Simulation summary

GGA-PBEsol predicts that AuCu5 (#189) has an incompressibility of 168 GPa.

EAM (force field) predicts that Co3FePd (#11) has an incompressibility of 166 GPa.

r²SCAN+D3(BJ) predicts that stannic sulfide (SnS2) (#137) has an incompressibility of 28 GPa. In experiments on SnS2 (berndtite, P-3m1), the bulk modulus is 29 GPa (single crystal, linear P-V fit to 5 GPa, static compression).

LDA predicts that rock-salt strontium monoxide has an incompressibility of 104 GPa. In experiments on it, the bulk modulus is 88 GPa (ultrasonic pulse-echo).

GGA-PBEsol gives CoPt3Si4Sr2 (#115) an incompressibility of 124 GPa.

SevenNet-l3i5 (machine-learned potential) gives Ni7Ta2 (#12) an incompressibility of 222 GPa.

GGA-PBEsol predicts that AlB4CrMn2 (#47) has an incompressibility of 234 GPa.

MACE-MPA-0 (machine-learned potential) gives Cu5InZn4 (#123) an incompressibility of 104 GPa.